1. MnMoCo₂ (space group P4/mmm): MACE-MPA-0 (machine-learned potential) atomic volume 11.8 Å³/atom
2. rock-salt SnTe: r²SCAN atomic volume 32.3 Å³/atom [experiment: volume = 31.55 Å³/atom (diffraction)]
3. Ti₃SSe₃Te₂ (space group P3m1): rVV10 elastic stiffness coefficient c33 42.93 GPa, elastic stiffness coefficient c44 10.48 GPa, Poisson's ratio (Voigt–Reuss–Hill average) 0.266
4. MnPtCu₂ (space group I4/mmm), +4.5% uniaxial strain along [110]: BLYP magnetic moment per atom 1.03 μB/atom
5. Rb₂LuScS₄ (space group P-3m1): r²SCAN+D3(BJ) lowest ω_opt(Γ) (< 0 if imaginary) 48.73 cm-1, relative permittivity εr (electronic contribution, averaged over directions) 4.876, orientationally averaged refractive index in the long-wavelength limit 2.208, signed birefringence (nε − nω) -0.255
6. Mg₂Cd₃ZnSe₆ (space group P-4m2): r²SCAN lowest ω_opt(Γ) (< 0 if imaginary) 33.60 cm-1, κl,avg (300 K) 6.162 W m⁻¹ K⁻¹, κL perpendicular to c at 300 K 6.923 W m⁻¹ K⁻¹, c-axis κ_lat at 300 K 4.640 W m⁻¹ K⁻¹, average lattice thermal conductivity of the isotopically pure crystal at 300 K 6.335 W m⁻¹ K⁻¹
7. ordered W₀.₅Mo₀.₅Pt (space group Pmmm): r²SCAN electrical resistivity at 300 K 25.4 micro-ohm cm
8. BaCu2Te2 (space group I4/mmm): LDA ΔHf -0.69 eV atom⁻¹